LiO in P42/mnm; DFT-PBEsol; volume 9.7 Å³ per atom; vs measured: LiO (P63/mmc): volume = 8.37 Å³/atom (diffraction)
V3Li in Cmmm; DFT-PBEsol; volume 13.6 Å³ per atom
Mg2AsCl in P4/mmm; DFT-PBEsol; volume 20.0 Å³ per atom
LuHfSbO6 in P312; SevenNet-0+D3(BJ) (machine-learned potential); volume 12.8 Å³ per atom
SrPtSi3 in I4mm; DFT-HSE06; volume 18.4 Å³ per atom
Ti2N2O in I4/mmm; DFT-r2SCAN; volume 14.1 Å³ per atom
ordered GaP0.5Sb0.5 in R3m; r2SCAN+SOC; volume 24.4 Å³ per atom
Ba2CdCu in R3m; MACE-MPA-0 (machine-learned potential); volume 42.4 Å³ per atom
ordered Cd0.8Zn0.2S0.8Se0.2 in R3m; DFT-PBEsol; volume 24.2 Å³ per atom
Nb2VRh in P4/mmm, biaxial ε_∥ = +4.5%, (001) plane; revTPSS; volume 16.4 Å³ per atom
CdZnGeSe4 in I-4, ε_[100] = +1.2%, uniaxial; DFT-r2SCAN; volume 25.7 Å³ per atom
V8SiGe3 in P422; MACE-MPA-0 (machine-learned potential); volume 13.7 Å³ per atom
LaCa4Mg in P4/mmm; WC; volume 36.3 Å³ per atom
ScAsSSe3 in P1; r2SCAN0; volume 26.9 Å³ per atom
ordered Ba0.75Ca0.25 in Fm-3m; DFT-PBEsol; volume 53.0 Å³ per atom
AlScN2 in C2/m; BEEF-vdW; volume 10.1 Å³ per atom